First-principles data

When ordered LiTa₀.₅Nb₀.₅O₃ (R3̄, No. 148) is calculated with GW (G0W0@PBE), the calculated min. direct gap is 4.182 eV.

We ran MACE-MPA-0 (machine-learned potential) on a nanosheet of ordered In₀.₅Ga₀.₅Se (+1% biaxial strain in its plane) and found that its strain energy per atom is 1.621 meV per atom and its mean normal membrane stress (tension positive) is 0.743 N/m.

We ran DFT (PBEsol) on gray tin (Sn) (+3% uniaxial strain along [111], other dimensions held) and found that its nearest-neighbor distance averaged over all atoms is 2.848 Å, its shortest bond length from Sn to its first coordination sphere is 2.848 Å and its d_max from Sn to its first coordination shell is 2.870 Å.

When ordered Hf₀.₂₅Ti₀.₇₅O₂ (Cm, No. 8) is calculated with PBE0, the calculated E_gap is 4.26 eV.

We ran EAM (force field) on FeCo₃ (Pmmm, No. 47) and found that its volume per atom is 11.2 A^3/atom.

We ran r2SCAN meta-GGA on TiIrBr₆ (C2, No. 5) and found that its calculated E_gap is 0.59 eV.

We ran rev-vdW-DF2 on MoSeO₆ (Pmn2₁, No. 31) (on the lattice of MoTeO6) and found that its nearest-neighbor distance averaged over all atoms is 1.758 Å and its mean bond length between the Se site and its 5 nearest neighbours is 1.931 Å.

We ran DFT-LDA on Na₃AlP₂ (C2/c, No. 15) (-3% biaxial strain in the (001) plane) and found that its CBM effective mass is 0.49 mₑ.

We ran MACE-MPA-0 (machine-learned potential) on YCuOS (Pmm2, No. 25) (+2.4% biaxial strain in the (001) plane, other dimensions held) (remark: without LO-TO splitting) and found that its highest optical phonon frequency at Γ is 355 1/cm.

When W₃Cr₃Ga₂ (Pmm2, No. 25) (on the lattice of V3Cr3Ga2) is calculated with optB88-vdW, the near-Fermi-level density of states (DOS, window half-width ≈ 0.2 eV) is 0.565 states/eV per atom.

When Mg₂ScTa (Pmm2, No. 25) (-1% biaxial strain in the (001) plane) is calculated with DFT (PBEsol), the lattice constant a is 2.872 Å, the unit-cell parameter b is 5.222 Å, the lattice parameter c is 5.328 Å, the calculated density is 5.704 g/cc, the nearest-neighbor distance averaged over all atoms is 2.872 Å and the shortest bond length from Ta to its first coordination sphere is 2.872 Å.

When TaBiP₂O₁₀ (Pm, No. 6) (on the lattice of TaBiV2O10) is calculated with DFT (PBEsol), the calculated E_gap is 0.00 eV.

When rock-salt InP (Fm3̄m, No. 225) is calculated with DFT (PBEsol), the near-Fermi-level density of states (DOS, window half-width ≈ 0.2 eV) is 0.519 states/eV per atom, the ⟨v_F⟩ is 7.542 10⁵ m/s and the E − E_WZ is 179.9 meV per atom.

When Pb₂BiTaO₆ (Amm2, No. 38) (-0.75% biaxial strain in the (001) plane) is calculated with DFT (PBEsol), the d_max from Ta to its first coordination shell is 1.908 Å and the strain perpendicular to the (001) plane is 1.360 %.

We ran DFT (PBEsol) on GaAl₂As₃ (I4̄m2, No. 119) (+1% uniaxial strain along [001]) and found that its average transverse strain is -0.325 %.

When AlTaO₄ (P1̄, No. 2) (P-1 order with 53% unlike pairs) is calculated with MACE-MPA-0 (machine-learned potential), the energy per atom referenced to the C2/m atomic arrangement is 42.94 meV per atom.

We ran HSE06 hybrid DFT on a nanosheet of ordered AlSe₀.₅S₀.₅ and found that its calculated min. direct gap is 3.494 eV.

We ran MACE-MPA-0 (machine-learned potential) on HfTi₆C₇ (R3̄m, No. 166) and found that its volume per atom is 10.5 A^3/atom.

When Cs₂LiBiI₆ (P4/mmm, No. 123) is calculated with DFT-LDA (remark: doubtful: it includes the strain energy of another functional's geometry), the enthalpy of formation is -1.31 eV/atom.

We ran DFT-LDA on VFe (Pm-3m) (on the lattice of VRu) and found that its B_0 is 114 GPa. In experiments on unstrained VFe (Pm-3m), the bulk modulus is 176 GPa (ultrasonic pulse-echo).

We ran SevenNet-0 (machine-learned potential) on MoC (P6₃/mmc, No. 194) and found that its volume per atom is 10.5 A^3/atom.

When Bi₂SbTe₃ (P3̄m1, No. 164) is calculated with DFT (PBEsol), the volume per atom is 31.2 A^3/atom.

When PbMg4S5 (I4/mmm) is calculated with PET-MAD-S 1.6 (machine-learned potential), the B_0 is 72 GPa.

We ran MACE-MPA-0 (machine-learned potential) on ordered Hf₀.₅Ti₀.₅VN₂ (P2/m, No. 10) (+2% biaxial strain in the (001) plane) and found that its strain energy per atom is 8.232 meV per atom and its avg. in-plane stress (+ = tension) is 6.738 GPa.